First-principles data

Compound & Space group & System & experiment & Method & Cell volume per atom [Å^3/atom] \\
\hline
BaPt2Sn2 & #139 & - & - & HSE & 25 \\
rock salt gallium mononitride & - & +1% uniaxial strain along [001] & unstrained GaN (P63mc): volume = 11.52 Å³/atom (diffraction) & PET-MAD-S 1.6 (machine-learned potential) & 9 \\
Rb2LiIrI2Br4 & #12 & - & - & vdW-DF2 & 35 \\
K2Na2TiTe4 & #21 & +2% biaxial strain in the (100) plane & - & GGA-PBEsol & 40 \\
KAgZn3SO3 & #8 & - & - & GGA-PBEsol & 16 \\
In2Al5As4P3 & #160 & +0.5% biaxial strain in the (0001) plane & - & PET-OMAD-S (machine-learned potential) & 23 \\
KTaF6 & Fm-3m & - & - & LDA & 22 \\
ordered ZrSSe0.5Te0.5 & #156 & - & - & LDA & 23 \\
Cd2MgS2Te & #44 & - & - & PET-OMat-S+D3(BJ) (machine-learned potential) & 27 \\
NbAl & #227 & - & - & SevenNet-0 (machine-learned potential) & 18 \\
Zr4Si2CN & #164 & - & - & HSE & 16 \\
ordered ZrTa0.5Nb0.5Ge & #71 & +3% biaxial strain in the (001) plane & - & optB88-vdW & 20 \\
MgYPdGa & #216 & - & - & r²SCAN+D3(BJ) & 19 \\
InMnSn & #129 & - & - & HSE & 23 \\
Ti2Si3C5 & R3m & - & - & PET-OMAD-S (machine-learned potential) & 11 \\
ordered GaP0.5Sb0.5 & #160 & -1.2% biaxial strain in the (0001) plane & - & r²SCAN+rVV10 & 24 \\